First-principles data

| Formula | Symmetry | Case | Theory | Average volume per atom [Å^3/atom] | experiment |
|---|---|---|---|---|---|
| Ca2ZnGe | P21/m | - | r2SCAN | 25.0 | - |
| LaRhC2 | P41 | - | r2SCAN | 15.2 | - |
| HgSiF6 | No. 148 | - | r2SCAN+rVV10 | 12.0 | - |
| BaAs2O6 | No. 227 | - | r2SCAN | 11.9 | - |
| V2BO4 | Fd-3m | - | PBE | 8.3 | - |
| RbNi3O6 | P63/mcm | - | r2SCAN+rVV10 | 13.4 | - |
| FePdCl4 | No. 15 | - | r2SCAN+U | 22.9 | - |
| Na2HgBi | No. 123 | - | r2SCAN | 26.1 | - |
| MoGeSi | No. 123 | no spin | r2SCAN | 14.2 | - |
| sulvanite-type Cu3TaSe4 | - | - | r2SCANh | 22.9 | - |
| BeAl2O4 | No. 62 | - | PBE0 | 8.1 | volume = 8.14 Å³/atom (diffraction) |
| K3Mo6Te6F | P-6m2 | - | r2SCAN+rVV10 | 29.6 | - |